## CoNi3Ga4Ge4 (I-42m), -1.2% uniaxial strain along [110]
PET-OMat-S (machine-learned potential) results
V/N: 14.8 Å^3/atom

## SnGe3 (P3m1)
GFN1-xTB (tight binding) results
V/N: 26.1 Å^3/atom

## ordered Zr0.5Ti0.5Te2 (No. 12)
rVV10 results
V/N: 29.7 Å^3/atom

## TiNb5Sb2 (P-4m2)
HSE06 results
lowest zone-centre optic mode frequency (negative when imaginary): 101.9 cm⁻¹

## BaAlGaSe4 (No. 40), -1.5% uniaxial strain along [001]
r2SCAN results
longest center-to-vertex distance in the Ga coordination polyhedron: 2.440 Å
average transverse strain: 0.392 %

## RbMgAgTe2 (I-4m2), +0.5% uniaxial strain along [001]
LDA results
V/N: 29.2 Å^3/atom

## ScGeO (P4/nmm)
optB86b-vdW results
V/N: 14.4 Å^3/atom

## GaB2As2Sb (P3m1)
r2SCAN+rVV10 results
computed direct gap Eg,dir: 0.545 eV

## magnesium hafnate (MgHfO3) (No. 161)
HSE06 results
computed band gap: 6.92 eV

## Hf4N (No. 221), -2.25% uniaxial strain along [001]
r2SCAN results
density of states within about 0.2 eV of the Fermi energy: 0.852 states/eV per atom
E_strained − E_unstrained: 5.248 meV per atom
axial stress under uniaxial loading (tensile positive): -4.117 GPa

## BaTa2S6 (No. 162)
LDA results
remark: without LO-TO splitting
top zone-centre optical mode: 401 cm⁻¹

## P4SeS (P-1)
PET-MAD-S 1.6+D3(BJ) (machine-learned potential) results
V/N: 20.1 Å^3/atom

## Sc3NiAu2 (No. 123)
PBEsol results
density of states within about 0.2 eV of the Fermi energy: 0.781 states/eV per atom
direction-averaged Drude plasma frequency: 5.412 eV
bare in-plane plasma frequency ωp,ab: 5.749 eV
intraband plasma energy for polarisation parallel to the c axis: 4.666 eV
ρ × λ (directional average): 9.277 10⁻¹⁶ Ω m²
basal-plane ρλ: 8.622 10⁻¹⁶ Ω m²

## LiThNSe (R-3m), +2.25% shear strain between [11-20] and [1-100]
HSE06 results
lowest zone-centre optic mode frequency (negative when imaginary): 84.16 cm⁻¹

## TiAlC2 (P3m1), on the lattice of WAlC2
optB88-vdW results
density of states within about 0.2 eV of the Fermi energy: 1.129 states/eV per atom
mean carrier speed at the Fermi energy: 1.725 10⁵ m/s
maximum spin magnetic moment on a single atom: 0.000 μB

## Mn5As (No. 65)
r2SCAN results
remark: doubtful: it relaxed to a cell whose proportions differ from the given one's by over 8%
V/N: 15.4 Å^3/atom

## La2CuSbS5 (No. 46)
GW (G₀W₀@PBE) results
computed band gap: 2.42 eV
expt.: band gap 2.06 eV

## YRh3Ga2 (No. 191)
HSE06 results
formation energy from the elements: -0.97 eV atom⁻¹

## Ni4Zn3Al (No. 139), at 7.5 GPa
r2SCAN results
density of states within about 0.2 eV of the Fermi energy: 0.326 states/eV per atom

## Sc4Au3In (No. 166), +2% biaxial strain in the (10-10) plane, other dimensions held
HSE06 results
computed band gap: 0.00 eV

## HgSnZn2Te4 (No. 82)
PET-OMAD-S (machine-learned potential) results
formation energy from the elements: -0.19 eV atom⁻¹

## Ir4Bi4TeSe3 (R3)
optB88-vdW results
elastic tensor component C13: 68.14 GPa
elastic tensor component C33: 173.8 GPa
elastic tensor component C44: 70.27 GPa
Poisson's ratio from the Hill-averaged bulk and shear moduli: 0.252
polycrystalline longitudinal sound velocity: 4.023 km/s
vt (polycrystal): 2.317 km/s

## Ba2MgCrO6 (No. 139), on the lattice of Sr2MgCrO6
PBEsol results
lowest zone-centre optic mode frequency (negative when imaginary): 141.7 cm⁻¹

## Au4Cu3 (I4/mmm)
EAM (force field) results
remark: doubtful: it relaxed to a cell whose proportions differ from the given one's by over 8%
bulk modulus B0: 145 GPa